According to DFT-r2SCAN, MnP-type nickel germanide (under uniaxial strain of +2% in the [001] direction, other dimensions fixed) has an average nearest-neighbour interatomic distance of 2.337 Å, a shortest bond length from Ni to its first coordination sphere of 2.337 Å and a longest Ni–neighbour distance in the first coordination sphere of 2.896 Å.
According to DFT-PBEsol, GaAl$_3$BP$_5$ (R3m, No. 160) (at the lattice parameters of GaAl$_3$BAs$_5$) (remark: without LO-TO splitting) has a top zone-centre optical mode of 659 1/cm.
According to DFT-PBEsol, Ba2Mg2Bi2O (P63/mmc) has an enthalpy of formation of -1.33 eV atom⁻¹.
At the DFT-HSE06 level, In$_2$Ga$_2$As$_3$P (C2, No. 5) shows an avg. distance from P to its 4 NNs of 2.476 Å and an avg. distance from As to its 4 NNs of 2.548 Å.
According to HISS, Ni2Ag3 (R-3m) (on the lattice of Pt2Ag3) has a calculated band gap of 0.00 eV.
At the r2SCAN+D3(BJ) level, potassium uranate (I4/mmm, No. 139) shows an atomic volume of 17.5 Å³ per atom. Measurements on it find a volume of 17.62 Å³/atom (diffraction).
According to DFT-HSE06, TaHf$_2$AlB$_8$ (P6/mmm, No. 191) (at the lattice parameters of TaNb$_2$AlB$_8$) has a calculated band gap of 0.00 eV.
According to DFT-PBEsol, aluminum telluride (Imm2, No. 44) has an atomic volume of 31.3 Å³ per atom.
According to HSE06+D3(BJ), AlInO$_2$Cl$_2$ (Pmm2, No. 25) has an ω$_{max}$(Γ) of the simulation cell of 757.3 1/cm.
According to DFT-HSE06, ScHf3Ti2 (P-62m) has a calculated band gap of 0.00 eV.
According to SevenNet-0 (machine-learned potential), Y2Ru2Ga (Immm) (remark: without LO-TO splitting) has a top zone-centre optical mode of 223 1/cm.
According to DFT-PBEsol, WRuAl$_2$ (P4/mmm, No. 123) has a single-crystal elastic constant C44 of 117.9 GPa, a direction-averaged ω$_p$ of 6.053 eV, an unscreened plasma energy in the basal plane of 6.840 eV, a ħω_p,c of 4.040 eV, a ρ × λ (directional average) of 7.794 10⁻¹⁶ Ω m² and a ρλ figure of merit for basal-plane transport of 6.278 10⁻¹⁶ Ω m².
According to DFT-HSE06, Ru$_3$WO$_8$ (Immm, No. 71) has an ω$_{max}$(Γ) of the simulation cell of 896.7 1/cm.
According to DFT (LDA), marcasite-type osmium diantimonide has a calculated band gap of 0.29 eV. In experiments on it, the band gap is 0.21 eV (powder, 298 K, diffuse reflectance).
At the DFT-r2SCAN level, CdZn$_3$W$_4$O$_{16}$ (P2, No. 3) shows a shortest bond length from O to its first coordination sphere of 1.783 Å and a longest O–neighbour distance in the first coordination sphere of 2.194 Å.
At the DFT-PBEsol level, Al$_2$PAs (C2/m, No. 12) (remark: doubtful) shows an average electron effective mass of 0.18 m₀.
At the rigid-ion Morse (force field) level, SiO2 (Ibam) (-2.4% biaxial strain in the (010) plane) shows a strain energy E$_s$ of 6.657 meV/atom and a mean biaxial stress (tension positive) of -3.772 GPa.
At the DFT (LDA) level, YVO4 (I41/amd) shows an average electronic part of the relative permittivity of 4.306, a directionally averaged long-wavelength refractive index of 2.075 and a birefringence Δn (n$_e$ − n$_o$) of 0.210. When YVO4 (I41/amd) is measured, the refractive index is 2.1 (tetragonal, single crystal, average index) and the size of the birefringence is 0.23 (tetragonal, single crystal, at 589 nm).
According to mBEEF, chalcopyrite LGSe has a directionally averaged hole effective mass (harmonic mean) of 0.539 m₀.
At the r2SCAN+D3(BJ) level, GeSiC$_2$ (P$\bar{6}$m2, No. 187) (external pressure of 1.5 GPa) shows a volumetric change of -4.537 %.
According to DFT-HSE06, BaAuPb$_3$ (I4mm, No. 107) has a bulk modulus K of 43 GPa.
According to DFT-HSE06, K$_2$LaAgI$_6$ (P$\bar{3}$m1, No. 164) has an atomic volume of 46.2 Å³ per atom.
According to WC, TiAg$_2$Au (Fmmm, No. 69) has a magnetic moment of 0.19 Bohr magnetons per atom.
At the DFT (LDA) level, Pb$_3$Zr$_2$SnO$_9$ (P3m1, No. 156) shows a directionally averaged hole effective mass (harmonic mean) of 0.959 m₀.
According to rVV10, cubic strontium ferrate(IV) ((110) biaxial strain, ε = +3%) has an atomic volume of 12.0 Å³ per atom.
At the DFT-r2SCAN level, NbRuAs (F$\bar{4}$3m, No. 216) shows a density ρ of 8.543 g/cc, an average nearest-neighbour interatomic distance of 2.570 Å, a unit-cell edge length a of 5.935 Å and an As-site bond length averaged over the 4 nearest neighbours of 2.570 Å.
At the DFT-HSE06 level, TaCoSi (F-43m) shows a calculated band gap of 1.85 eV.
According to PET-MAD-S 1.6+D3(BJ) (machine-learned potential), K6Au2IBr3 (C2) has a softest optical mode frequency at q = 0 (negative if unstable) of 36.49 1/cm.
According to r2SCANh, ScAlN2 (R-3m) has a calculated smallest valence-to-conduction band gap at the same k-point of 3.766 eV.
According to TASK, hexagonal zinc telluride (P6$_3$mc, No. 186) has a calculated band gap of 2.71 eV. When ZnTe (P63mc) is measured, the band gap is 2.3 eV (nanostructure, micro-photoluminescence of single nanowires at room temperature).
According to DFT-HSE06, TaIrSi (F$\bar{4}$3m, No. 216) has an average electron effective mass of 0.27 m₀.
According to DFT-PBEsol, MgHfIrZn (F-43m) has a bulk modulus K of 145 GPa.